Relaxed structures from a DFT study of Er on Ta's site in Ta3N5 (Cmcm)

They can include metastable forms and reference structures, such as a clean host or a free molecule. Learned potentials proposed many of the starting structures, and made any amorphous part.

A periodic cell (ErN100Ta59, charge +4), relaxed in r2SCAN with forces of up to 0.23 eV/Å left:
160
Lattice="5.8084 -5.1308 10.2984 5.8084 -5.1308 -10.2984 13.553 5.1308 0" pbc="T T T"
Ta 15.497 -1.404 -9.692
N 13.581 -1.99 -9.572
N 5.795 -4.724 -9.203
Er 7.411 -4.807 -7.712
Ta 13.599 -3.124 -7.724
Ta 9.844 -3.043 -7.725
N 7.916 -2.499 -7.723
N 15.503 -2.425 -7.725
N 11.718 -2.339 -7.724
N 9.561 -4.624 -6.398
N 13.55 -4.639 -6.363
N 15.496 0.452 -6.357
N 5.779 -4.722 -6.241
N 21.28 -1.827 -6.017
N 13.582 -1.988 -5.877
N 17.402 -2.038 -5.889
N 9.727 -1.931 -5.898
Ta 7.811 -1.416 -5.906
Ta 15.497 -1.402 -5.756
Ta 9.685 -6.496 -5.745
Ta 19.301 -1.46 -5.684
Ta 11.676 -1.355 -5.74
Ta 5.781 -3.916 -4.482
Ta 13.543 -3.765 -4.508
Ta 17.417 -3.791 -4.511
Ta 9.652 -3.732 -4.504
N 3.931 -3.087 -4.476
N 7.649 -3.121 -4.528
Ta 15.542 1.325 -4.538
N 13.6 1.955 -4.461
N 11.594 -3.17 -4.397
N 15.495 -3.178 -4.358
N 19.382 -3.176 -4.355
N 7.624 -0.513 -4.001
N 9.693 -5.587 -3.915
N 13.52 -5.609 -3.894
N 11.666 -0.471 -3.912
N 15.555 -0.488 -3.905
N 19.303 -0.549 -3.812
N 11.589 -7.851 -2.595
Ta 9.691 -7.138 -2.583
N 5.782 -2.724 -2.556
N 9.62 -2.691 -2.622
N 13.545 -2.695 -2.575
Ta 15.495 -2.051 -2.564
Ta 3.883 -2.008 -2.565
Ta 7.678 -1.98 -2.625
Ta 11.617 -2.028 -2.58
N 11.634 2.397 -2.607
N 15.528 2.397 -2.613
Ta 13.579 3.051 -2.64
Ta 13.489 -7.115 -2.528
N 17.443 -2.734 -2.543
N 21.336 -2.737 -2.537
Ta 19.389 -2.082 -2.508
N 7.714 -0.479 -1.258
N 9.634 -5.583 -1.224
N 13.454 -5.642 -1.155
N 17.476 -5.603 -1.239
N 21.364 -5.621 -1.243
N 3.891 -0.459 -1.234
N 11.608 -0.504 -1.235
N 15.504 -0.486 -1.238
N 19.408 -0.507 -1.183
N 11.594 -3.174 -0.788
N 7.711 -3.137 -0.776
N 9.686 1.951 -0.792
N 13.572 1.954 -0.797
Ta 11.59 -9.044 -0.66
N 9.736 -8.224 -0.677
N 15.479 -3.161 -0.748
N 19.408 -3.177 -0.687
N 3.857 -3.124 -0.739
N 13.461 -8.252 -0.634
Ta 5.813 -3.756 -0.605
Ta 13.525 -3.782 -0.604
Ta 17.43 -3.759 -0.621
Ta 21.351 -3.807 -0.61
Ta 9.639 -3.679 -0.619
Ta 11.608 1.339 -0.64
Ta 15.499 1.333 -0.647
Ta 7.734 1.365 -0.642
Ta 9.618 -6.402 0.54
Ta 13.496 3.67 0.536
Ta 17.485 -6.487 0.589
Ta 3.878 -1.368 0.597
Ta 7.725 -1.355 0.607
Ta 11.612 -1.377 0.613
Ta 15.47 -1.379 0.617
Ta 19.342 -1.359 0.619
N 15.539 -7.069 0.747
Ta 13.624 -6.541 0.738
N 9.663 -1.954 0.731
N 11.596 3.094 0.738
N 5.798 -1.969 0.76
N 13.54 -1.982 0.752
N 17.421 -1.951 0.773
N 15.474 3.284 0.853
N 21.361 -1.949 0.973
N 5.789 -4.652 1.238
N 13.576 -4.654 1.24
N 17.378 -4.652 1.217
N 21.296 -4.683 1.209
N 9.594 -4.583 1.21
N 3.746 0.504 1.246
N 7.74 0.49 1.213
N 11.623 0.464 1.215
N 15.477 0.499 1.196
N 11.509 -6.824 1.37
N 10.937 -6.896 2.544
Ta 17.301 -3.166 2.573
Ta 21.026 -3.203 2.573
Ta 5.794 -3.105 2.574
Ta 9.637 -3.076 2.573
Ta 13.512 -3.11 2.573
N 19.256 -2.596 2.574
N 3.874 -2.436 2.573
N 7.729 -2.372 2.573
N 11.591 -2.429 2.574
N 15.443 -2.391 2.574
Ta 11.629 1.982 2.574
Ta 15.489 1.988 2.573
N 13.537 2.705 2.573
N 11.479 -6.794 3.724
N 5.789 -4.651 3.911
N 13.589 -4.654 3.907
N 17.381 -4.651 3.931
N 9.588 -4.581 3.939
N 11.622 0.464 3.933
N 15.478 0.504 3.954
N 21.355 -1.945 4.178
N 5.797 -1.968 4.387
N 9.662 -1.955 4.416
N 13.54 -1.98 4.394
N 17.419 -1.95 4.374
Ta 7.723 -1.354 4.541
Ta 11.613 -1.378 4.533
Ta 15.469 -1.378 4.529
Ta 19.339 -1.357 4.531
Ta 9.605 -6.395 4.614
Ta 13.526 -3.787 5.75
Ta 5.81 -3.753 5.754
Ta 17.43 -3.758 5.769
Ta 9.641 -3.674 5.769
Ta 15.499 1.327 5.8
N 11.596 -3.173 5.932
N 15.479 -3.16 5.896
N 3.854 -3.121 5.884
N 7.709 -3.134 5.925
N 19.402 -0.504 6.333
N 9.626 -5.58 6.375
N 11.608 -0.504 6.382
N 15.502 -0.489 6.389
N 13.546 -2.698 7.723
Ta 15.495 -2.053 7.714
Ta 11.619 -2.028 7.727
N 9.623 -2.694 7.766
N 19.301 -0.545 8.963
N 11.595 -3.172 9.544
Ta 9.654 -3.736 9.653

A periodic cell (ErN100Ta59, charge +1, atomic moments summing to 0.7 μB), relaxed in r2SCAN with forces of up to 0.30 eV/Å left:
160
Lattice="5.8084 -5.1308 10.2984 5.8084 -5.1308 -10.2984 13.553 5.1308 0" pbc="T T T"
Ta 15.488 -1.358 -9.692
N 13.559 -1.964 -9.542
N 5.812 -4.754 -9.183
Er 5.839 -3.243 -7.65
Ta 9.695 -3.074 -7.714
Ta 13.538 -3.11 -7.726
N 11.627 -2.393 -7.723
N 15.473 -2.444 -7.742
N 9.684 -4.638 -6.377
N 13.545 -4.649 -6.383
N 15.536 0.486 -6.369
N 5.822 -4.823 -5.951
N 17.401 -1.995 -5.953
N 21.349 -1.99 -5.965
Ta 19.371 -1.584 -5.998
N 9.718 -1.985 -5.855
N 13.567 -1.973 -5.907
Ta 9.704 -6.484 -5.781
Ta 7.776 -1.36 -5.77
Ta 11.631 -1.371 -5.751
Ta 15.489 -1.364 -5.77
N 5.822 -1.949 -5.708
Ta 17.411 -3.761 -4.561
Ta 9.705 -3.761 -4.518
Ta 13.56 -3.774 -4.539
Ta 5.823 -3.604 -4.452
N 19.376 -3.013 -4.457
Ta 15.489 1.367 -4.512
N 11.644 -3.169 -4.379
N 15.506 -3.177 -4.398
N 13.545 1.956 -4.401
N 3.852 -3.149 -4.332
N 7.79 -3.148 -4.333
N 9.701 -5.635 -3.943
N 13.559 -5.62 -3.939
N 7.834 -0.452 -3.9
N 11.639 -0.483 -3.916
N 15.496 -0.502 -3.927
N 19.375 -0.208 -3.116
N 11.62 -7.828 -2.607
Ta 9.705 -7.162 -2.573
Ta 13.564 -7.144 -2.57
N 17.442 -2.767 -2.579
N 21.305 -2.768 -2.583
N 9.725 -2.704 -2.566
N 13.581 -2.71 -2.578
Ta 19.375 -2.153 -2.551
Ta 3.852 -1.975 -2.565
Ta 7.807 -1.973 -2.566
Ta 11.644 -2.026 -2.571
Ta 15.496 -2.044 -2.582
N 11.603 2.425 -2.58
N 15.474 2.416 -2.57
Ta 13.545 3.095 -2.57
N 5.825 -2.538 -2.526
N 19.377 -0.238 -1.759
N 9.66 -5.627 -1.24
N 13.583 -5.619 -1.239
N 17.468 -5.595 -1.23
N 21.261 -5.593 -1.224
N 3.864 -0.465 -1.201
N 7.8 -0.462 -1.203
N 11.629 -0.496 -1.232
N 15.513 -0.505 -1.241
N 9.692 -8.307 -0.773
N 13.56 -8.298 -0.779
N 3.865 -3.158 -0.776
N 11.638 -3.173 -0.76
N 15.502 -3.174 -0.76
N 7.784 -3.146 -0.764
N 13.549 1.926 -0.788
N 9.679 1.984 -0.772
N 19.367 -3.035 -0.68
Ta 15.502 1.352 -0.653
Ta 11.635 -8.922 -0.605
Ta 9.703 -3.788 -0.63
Ta 13.561 -3.795 -0.62
Ta 17.413 -3.76 -0.6
Ta 21.338 -3.747 -0.593
Ta 5.826 -3.575 -0.58
Ta 7.749 1.389 -0.615
Ta 11.601 1.354 -0.644
Ta 13.552 3.71 0.545
Ta 9.735 -6.513 0.649
Ta 17.43 -6.503 0.611
Ta 7.792 -1.35 0.624
Ta 11.63 -1.388 0.605
Ta 15.484 -1.385 0.601
Ta 3.857 -1.335 0.618
N 11.632 -7.1 0.679
N 15.512 -7.115 0.727
Ta 13.538 -6.521 0.652
N 5.823 -1.97 0.725
N 11.608 3.136 0.745
N 15.502 3.14 0.749
N 9.699 -1.968 0.766
N 13.562 -1.969 0.764
N 17.413 -1.965 0.774
N 21.319 -1.97 0.75
Ta 19.376 -1.503 0.836
N 5.828 -4.695 1.064
N 17.413 -4.651 1.229
N 9.728 -4.646 1.218
N 13.546 -4.649 1.221
N 21.353 -4.645 1.237
N 3.856 0.496 1.242
N 7.739 0.492 1.233
N 11.582 0.466 1.205
N 15.509 0.464 1.201
N 3.916 -2.477 2.536
Ta 11.544 1.978 2.526
Ta 15.575 1.971 2.526
N 13.56 2.641 2.524
N 9.62 -7.436 2.609
N 13.664 -7.407 2.604
Ta 5.839 -3.167 2.581
Ta 9.694 -3.127 2.57
Ta 13.537 -3.129 2.572
Ta 17.36 -3.138 2.595
Ta 21.367 -3.103 2.604
N 7.75 -2.456 2.554
N 15.479 -2.456 2.578
N 11.621 -2.432 2.575
N 19.365 -2.423 2.565
N 5.83 -4.673 3.885
N 17.404 -4.651 3.928
N 9.7 -4.645 3.932
N 13.55 -4.64 3.934
N 11.605 0.472 3.909
N 15.519 0.469 3.909
N 5.82 -1.993 4.346
N 9.685 -1.963 4.377
N 13.557 -1.959 4.379
N 17.426 -1.976 4.379
N 21.281 -1.986 4.425
Ta 9.679 -6.491 4.536
Ta 7.759 -1.37 4.523
Ta 11.625 -1.376 4.525
Ta 15.484 -1.374 4.538
Ta 19.359 -1.384 4.581
Ta 15.536 1.378 5.739
Ta 5.828 -3.751 5.753
Ta 9.685 -3.754 5.775
Ta 13.564 -3.756 5.776
Ta 17.423 -3.766 5.778
N 3.885 -3.173 5.89
N 7.749 -3.153 5.895
N 11.624 -3.152 5.909
N 15.494 -3.139 5.912
N 9.611 -5.584 6.397
N 11.66 -0.466 6.368
N 15.469 -0.461 6.37
N 19.356 -0.476 6.355
N 9.69 -2.683 7.72
N 13.558 -2.685 7.723
Ta 11.629 -2.005 7.717
Ta 15.481 -2 7.723
N 19.367 -0.51 8.998
N 11.628 -3.15 9.523
Ta 9.686 -3.732 9.687

A periodic cell (ErN100Ta59, charge +3, atomic moments summing to 0.7 μB), relaxed in r2SCAN with forces of up to 0.20 eV/Å left:
160
Lattice="5.8084 -5.1308 10.2984 5.8084 -5.1308 -10.2984 13.553 5.1308 0" pbc="T T T"
Ta 15.477 -1.347 -9.66
N 13.556 -1.964 -9.541
N 19.372 -0.035 -8.322
Ta 13.55 -3.101 -7.724
Ta 9.697 -3.049 -7.724
N 11.618 -2.381 -7.724
N 15.464 -2.414 -7.724
N 19.374 -0.041 -7.134
N 9.657 -4.619 -6.391
N 13.551 -4.643 -6.386
N 15.517 0.517 -6.375
N 9.703 -1.967 -5.86
N 13.556 -1.964 -5.908
N 17.406 -1.964 -5.944
N 21.324 -1.959 -5.948
Ta 9.697 -6.47 -5.805
Ta 7.773 -1.374 -5.753
Ta 11.633 -1.353 -5.76
Ta 15.477 -1.346 -5.788
N 5.804 -2.072 -5.707
Ta 19.361 -1.693 -5.635
Ta 13.553 -3.755 -4.549
Ta 17.364 -3.809 -4.521
Ta 9.702 -3.744 -4.54
Ta 15.478 1.372 -4.523
N 11.634 -3.156 -4.384
N 15.488 -3.155 -4.405
N 19.367 -3.225 -4.407
N 3.838 -3.18 -4.326
N 7.774 -3.178 -4.344
N 13.545 2.009 -4.339
Ta 5.811 -3.591 -4.235
N 19.353 -0.44 -4.126
N 9.71 -5.605 -3.959
N 13.597 -5.605 -3.948
N 7.822 -0.467 -3.896
N 11.648 -0.472 -3.916
N 15.442 -0.481 -3.933
N 11.623 -7.765 -2.614
Ta 9.596 -7.083 -2.607
Ta 13.652 -7.102 -2.604
N 9.715 -2.68 -2.566
N 13.572 -2.707 -2.579
N 17.434 -2.678 -2.61
N 21.261 -2.639 -2.622
Ta 11.656 -2.019 -2.581
Ta 15.495 -2.01 -2.591
Ta 13.528 3.186 -2.613
N 5.815 -2.632 -2.535
Ta 3.788 -1.951 -2.542
Ta 7.843 -1.971 -2.544
Ta 19.336 -1.945 -2.536
N 11.625 2.453 -2.539
N 15.453 2.492 -2.528
N 9.608 -5.593 -1.252
N 13.631 -5.598 -1.252
N 19.346 -0.437 -1.268
N 17.456 -5.603 -1.233
N 21.252 -5.612 -1.216
N 3.901 -0.475 -1.191
N 7.79 -0.474 -1.201
N 11.615 -0.497 -1.232
N 15.524 -0.489 -1.241
Ta 11.619 -8.723 -0.914
N 9.646 -8.311 -0.823
N 13.581 -8.31 -0.805
N 3.89 -3.159 -0.76
N 7.76 -3.154 -0.759
N 11.634 -3.163 -0.763
N 15.504 -3.147 -0.766
N 19.354 -3.121 -0.811
N 13.558 1.905 -0.743
N 9.678 1.976 -0.745
Ta 9.696 -3.763 -0.613
Ta 13.568 -3.766 -0.628
Ta 17.426 -3.759 -0.627
Ta 21.286 -3.758 -0.626
Ta 5.834 -3.722 -0.563
Ta 11.555 1.321 -0.629
Ta 15.567 1.324 -0.622
Ta 7.744 1.376 -0.601
Ta 13.553 3.435 0.485
N 11.612 -7.202 0.558
Ta 9.653 -6.508 0.601
Ta 13.581 -6.505 0.605
Ta 17.441 -6.484 0.611
Ta 7.772 -1.362 0.64
Ta 11.627 -1.399 0.623
Ta 15.5 -1.399 0.619
Ta 19.353 -1.367 0.605
N 15.512 -7.098 0.711
N 21.273 -1.97 0.705
Ta 3.889 -1.339 0.656
N 5.827 -1.965 0.764
N 9.695 -1.987 0.769
N 13.568 -1.972 0.766
N 17.437 -1.978 0.753
N 11.598 3.167 0.793
N 15.516 3.172 0.798
N 9.733 -4.665 1.216
N 13.524 -4.657 1.213
N 5.821 -4.646 1.22
N 17.443 -4.633 1.218
N 21.324 -4.614 1.225
N 3.85 0.512 1.242
N 7.741 0.488 1.236
N 11.555 0.461 1.209
N 15.564 0.465 1.206
Er 11.617 -8.078 2.575
N 9.564 -7.349 2.574
N 13.663 -7.345 2.575
Ta 5.825 -3.111 2.574
Ta 9.697 -3.137 2.574
Ta 13.556 -3.134 2.574
Ta 17.435 -3.11 2.574
Ta 21.283 -3.055 2.574
N 3.911 -2.423 2.574
N 7.765 -2.441 2.574
N 11.631 -2.44 2.574
N 15.504 -2.438 2.574
N 19.365 -2.364 2.574
Ta 11.588 1.965 2.575
Ta 15.519 1.969 2.574
N 13.556 2.452 2.574
N 9.732 -4.665 3.933
N 13.524 -4.657 3.935
N 5.822 -4.646 3.928
N 17.442 -4.633 3.931
N 11.556 0.461 3.94
N 15.563 0.465 3.942
N 5.827 -1.965 4.385
N 9.694 -1.987 4.38
N 13.568 -1.972 4.383
N 17.437 -1.978 4.395
N 21.273 -1.971 4.444
Ta 9.652 -6.508 4.548
Ta 7.771 -1.362 4.509
Ta 11.627 -1.4 4.526
Ta 15.5 -1.399 4.53
Ta 19.353 -1.367 4.544
Ta 5.835 -3.721 5.712
Ta 9.696 -3.762 5.762
Ta 13.568 -3.766 5.777
Ta 17.427 -3.758 5.775
Ta 15.567 1.324 5.77
N 3.891 -3.159 5.908
N 7.76 -3.154 5.908
N 11.634 -3.162 5.912
N 15.504 -3.146 5.915
N 9.608 -5.593 6.401
N 11.615 -0.496 6.381
N 15.523 -0.489 6.39
N 19.346 -0.437 6.416
N 9.714 -2.68 7.715
N 13.572 -2.707 7.728
Ta 11.656 -2.019 7.73
Ta 15.495 -2.01 7.74
N 19.353 -0.441 9.274
N 11.634 -3.157 9.533
Ta 9.702 -3.744 9.689

A periodic cell (ErN50Ta29, charge +4), relaxed in HSE06 with forces of up to 0.36 eV/Å left:
80
Lattice="0 -10.2616 0 0 0 10.2984 -9.6807 -5.1308 0" pbc="T T T"
Ta -2.005 -6.406 0.54
Ta -0.057 -1.441 0.545
Ta -3.864 -11.594 0.587
Ta -5.817 -6.486 0.57
N -5.792 -12.212 0.735
Ta -7.698 -11.69 0.732
N -1.98 -2.003 0.697
N -7.758 -6.936 0.915
N -3.834 -7.047 0.958
N -0.04 -9.853 1.094
N -7.756 -9.776 1.19
N -3.893 -9.761 1.185
N -5.942 -4.623 1.242
N -2.079 -4.591 1.198
N -0.127 -6.827 1.372
N -0.698 -6.887 2.535
N -7.568 -12.712 2.574
Ta -7.877 -8.331 2.571
Ta -4.153 -8.303 2.57
N -5.913 -7.752 2.572
Er -8.078 -4.817 2.588
Ta -1.983 -3.111 2.575
Ta -5.667 -3.031 2.574
N -0.08 -2.457 2.574
N -3.825 -2.262 2.574
N -0.165 -6.79 3.707
N -5.935 -4.617 3.905
N -7.742 -9.766 3.966
N -3.872 -9.754 3.967
N -2.072 -4.589 3.955
N -0.06 -9.848 4.06
N -3.84 -7.041 4.194
N -7.761 -6.906 4.21
N -5.798 -12.2 4.409
Ta -7.706 -11.691 4.394
N -1.982 -2.003 4.451
Ta -3.865 -11.589 4.562
Ta -5.822 -6.483 4.58
Ta -2.024 -6.398 4.621
Ta -0.06 -1.437 4.606
N -7.874 -13.336 5.761
Ta -7.744 -8.971 5.805
Ta -0.057 -9.045 5.808
Ta -3.865 -8.894 5.782
N -1.909 -8.218 5.848
Ta -5.886 -3.714 5.781
Ta -2.003 -3.688 5.784
N -9.675 -8.322 5.91
N -5.804 -8.236 5.868
N -3.954 -3.128 5.94
N -7.82 -10.768 6.359
N -3.885 -10.706 6.399
N -5.822 -5.587 6.358
N -1.975 -5.59 6.377
N -0.037 -0.557 6.446
N -5.937 -12.999 7.721
Ta -3.925 -12.28 7.725
Ta -7.848 -12.247 7.725
N -7.709 -7.854 7.727
N -0.031 -7.861 7.726
N -3.86 -7.829 7.725
Ta -9.66 -7.24 7.727
Ta -5.799 -7.138 7.724
Ta -1.918 -7.148 7.729
N -1.988 -2.698 7.723
N -3.877 -10.709 9.046
N -0.048 -0.553 9.003
N -7.791 -10.765 9.088
N -5.816 -5.592 9.088
N -1.949 -5.595 9.078
N -9.676 -8.324 9.537
N -3.951 -3.134 9.505
N -5.802 -8.239 9.581
N -1.915 -8.226 9.602
N -7.868 -13.342 9.673
Ta -7.739 -8.961 9.653
Ta -0.058 -9.043 9.65
Ta -3.865 -8.898 9.665
Ta -5.885 -3.72 9.665
Ta -2.003 -3.694 9.669

A periodic cell (ErN50Ta29, charge +3, net moment 1 μB), relaxed in HSE06:
80
Lattice="0 -10.2616 0 0 0 10.2984 -9.6807 -5.1308 0" pbc="T T T"
Ta -9.677 -6.835 0.488
Ta -7.685 -11.647 0.613
Ta -3.859 -11.607 0.631
N -0.004 -7.197 0.552
Ta -5.814 -6.479 0.626
Ta -1.99 -6.515 0.617
N -5.778 -12.239 0.713
N -3.902 -7.118 0.712
N -7.736 -7.099 0.797
N -1.943 -1.972 0.791
N -7.724 -9.79 1.189
N -3.854 -9.755 1.225
N -1.961 -4.657 1.188
N -5.828 -4.625 1.221
N -9.677 -5.156 1.986
N -7.621 -12.472 2.572
Ta -7.732 -8.299 2.571
Ta -3.908 -8.203 2.574
Er -0.005 -8.054 2.574
N -5.8 -7.534 2.573
N -2.067 -7.321 2.574
Ta -1.961 -3.169 2.571
Ta -5.785 -3.072 2.573
N -0.002 -2.653 2.572
N -3.882 -2.408 2.572
N -9.674 -5.162 3.146
N -3.845 -9.756 3.923
N -5.83 -4.623 3.926
N -7.715 -9.79 3.959
N -1.96 -4.657 3.959
N -7.737 -7.1 4.348
N -5.778 -12.24 4.43
N -3.904 -7.118 4.433
N -1.943 -1.974 4.354
Ta -7.688 -11.648 4.538
Ta -3.859 -11.607 4.519
Ta -5.817 -6.477 4.524
Ta -1.991 -6.513 4.531
N -0.005 -7.197 4.597
Ta -9.678 -6.832 4.652
Ta -3.907 -8.881 5.75
Ta -7.687 -8.922 5.782
Ta -5.775 -3.752 5.751
Ta -1.999 -3.787 5.785
N -9.677 -8.294 5.927
N -5.83 -8.271 5.931
N -3.849 -3.143 5.927
N -7.705 -13.426 5.965
Ta -0.004 -8.684 6.018
N -1.97 -8.297 5.967
N -9.678 -5.546 6.188
N -7.665 -10.729 6.386
N -3.869 -10.728 6.352
N -5.806 -5.597 6.356
N -2.032 -5.598 6.386
N -5.727 -12.902 7.723
Ta -7.546 -12.223 7.725
Ta -3.8 -12.203 7.724
N -3.945 -7.782 7.725
N -7.803 -7.742 7.725
N 0 -7.712 7.724
Ta -5.858 -7.079 7.723
Ta -2.119 -7.087 7.724
Ta -9.667 -6.969 7.724
N -1.87 -2.613 7.723
N -7.649 -10.729 9.057
N -3.858 -10.728 9.091
N -5.804 -5.597 9.089
N -2.03 -5.598 9.058
N -9.678 -5.544 9.254
Ta -0.006 -8.682 9.428
N -7.706 -13.426 9.483
N -9.678 -8.3 9.516
N -5.831 -8.272 9.518
N -1.971 -8.296 9.482
N -3.85 -3.143 9.519
Ta -7.687 -8.923 9.661
Ta -3.909 -8.881 9.694
Ta -5.776 -3.753 9.693
Ta -2.002 -3.789 9.66

A periodic cell (ErN50Ta29, charge +2), relaxed in HSE06 with forces of up to 0.22 eV/Å left:
80
Lattice="0 -10.2616 0 0 0 10.2984 -9.6807 -5.1308 0" pbc="T T T"
N -9.678 -12.231 0.632
Ta -7.699 -11.64 0.635
Ta -3.878 -11.616 0.581
Ta -5.788 -6.486 0.581
Ta -1.965 -6.508 0.639
N -5.787 -12.249 0.711
N -3.883 -7.122 0.706
N -9.675 -15.103 0.768
N -7.703 -7.135 0.773
Ta -9.671 -6.725 0.773
N -1.967 -2 0.775
N -7.682 -9.793 1.212
N -3.853 -9.776 1.192
N -1.987 -4.662 1.21
N -5.829 -4.645 1.189
N -7.665 -12.598 2.554
Er -0.002 -8.506 2.557
Ta -7.595 -8.287 2.554
Ta -3.855 -8.254 2.555
N -9.675 -7.609 2.555
N -5.763 -7.566 2.554
N -2.017 -7.458 2.555
Ta -2.085 -3.152 2.552
Ta -5.83 -3.124 2.553
N -3.911 -2.446 2.554
N -7.678 -9.793 3.9
N -3.85 -9.776 3.917
N -1.978 -4.659 3.901
N -5.823 -4.645 3.921
N -9.673 -15.104 4.348
N -7.703 -7.137 4.335
Ta -9.673 -6.726 4.34
N -1.968 -2.001 4.333
N -5.788 -12.25 4.396
N -3.884 -7.122 4.402
N -9.68 -12.232 4.478
Ta -7.701 -11.64 4.479
Ta -3.878 -11.616 4.532
Ta -5.79 -6.483 4.533
Ta -1.965 -6.504 4.473
Ta -7.687 -8.904 5.727
Ta -3.874 -8.881 5.747
Ta -0.002 -8.612 5.748
Ta -1.986 -3.772 5.726
N -9.673 -8.194 5.826
Ta -5.804 -3.753 5.755
N -7.705 -13.396 5.934
N -5.806 -8.284 5.908
N -1.966 -8.269 5.939
N -3.864 -3.157 5.903
N -7.703 -10.721 6.337
N -3.85 -10.745 6.349
N -1.979 -5.587 6.338
N -5.825 -5.614 6.352
N -9.674 -5.366 7.096
N -5.77 -12.932 7.705
N -9.675 -12.798 7.705
Ta -3.865 -12.277 7.705
Ta -7.682 -12.212 7.707
N -7.746 -7.9 7.705
N -3.898 -7.801 7.705
Ta -9.669 -7.371 7.705
Ta -5.789 -7.149 7.706
Ta -1.977 -7.078 7.707
N -1.923 -2.749 7.704
N -9.662 -5.369 8.318
N -7.698 -10.72 9.07
N -3.848 -10.745 9.059
N -5.818 -5.613 9.057
N -1.974 -5.587 9.071
N -7.707 -13.398 9.476
N -5.808 -8.285 9.504
N -1.967 -8.272 9.469
N -3.864 -3.158 9.507
N -9.674 -8.193 9.585
Ta -7.688 -8.903 9.68
Ta -3.877 -8.881 9.658
Ta -0.003 -8.613 9.665
Ta -5.804 -3.752 9.651
Ta -1.988 -3.77 9.682

A periodic cell (ErN50Ta29, charge +1, net moment 1 μB), relaxed in HSE06 with forces of up to 0.36 eV/Å left:
80
Lattice="0 -10.2616 0 0 0 10.2984 -9.6807 -5.1308 0" pbc="T T T"
N -9.678 -12.249 0.612
Ta -7.726 -11.648 0.623
Ta -3.88 -11.614 0.582
Ta -5.785 -6.486 0.582
Ta -1.937 -6.515 0.626
N -5.791 -12.248 0.712
N -3.879 -7.121 0.707
N -9.673 -15.102 0.814
N -7.702 -7.133 0.777
Ta -9.671 -6.72 0.768
N -1.968 -1.996 0.778
N -7.705 -9.794 1.206
N -3.85 -9.774 1.196
N -1.966 -4.661 1.204
N -5.832 -4.644 1.193
N -7.667 -12.587 2.555
Er -0.002 -8.481 2.555
Ta -7.601 -8.299 2.554
Ta -3.848 -8.243 2.557
N -9.674 -7.616 2.556
N -5.763 -7.571 2.554
N -2.014 -7.446 2.555
Ta -2.079 -3.164 2.552
Ta -5.836 -3.114 2.554
N -3.91 -2.45 2.553
N -7.701 -9.793 3.907
N -3.846 -9.775 3.917
N -1.958 -4.659 3.908
N -5.827 -4.644 3.918
N -9.673 -15.1 4.298
N -7.702 -7.134 4.331
Ta -9.673 -6.718 4.346
N -1.969 -1.997 4.33
N -5.792 -12.249 4.395
N -3.881 -7.12 4.402
N -9.679 -12.25 4.498
Ta -7.728 -11.648 4.49
Ta -3.881 -11.617 4.531
Ta -5.787 -6.484 4.532
Ta -1.939 -6.512 4.484
Ta -7.698 -8.896 5.737
Ta -3.869 -8.877 5.747
Ta -1.976 -3.764 5.737
Ta -0.001 -8.712 5.786
N -9.674 -8.174 5.832
Ta -5.808 -3.749 5.753
N -7.71 -13.389 5.928
N -5.807 -8.287 5.905
N -1.96 -8.261 5.933
N -3.864 -3.158 5.901
N -7.714 -10.717 6.344
N -3.855 -10.743 6.347
N -1.968 -5.583 6.345
N -5.819 -5.612 6.351
N -9.673 -5.364 7.036
N -5.772 -12.937 7.705
N -9.675 -12.8 7.705
Ta -3.856 -12.274 7.705
Ta -7.693 -12.217 7.706
N -7.743 -7.9 7.706
N -3.897 -7.804 7.706
Ta -9.669 -7.287 7.705
Ta -5.798 -7.147 7.705
Ta -1.964 -7.082 7.707
N -1.927 -2.755 7.705
N -9.669 -5.366 8.374
N -7.706 -10.716 9.064
N -3.852 -10.744 9.058
N -5.813 -5.613 9.058
N -1.964 -5.582 9.064
N -7.711 -13.391 9.482
N -5.807 -8.287 9.507
N -1.961 -8.263 9.476
N -3.864 -3.158 9.51
Ta -0.003 -8.714 9.625
N -9.674 -8.173 9.577
Ta -7.699 -8.894 9.669
Ta -3.871 -8.879 9.659
Ta -5.81 -3.75 9.653
Ta -1.979 -3.762 9.671
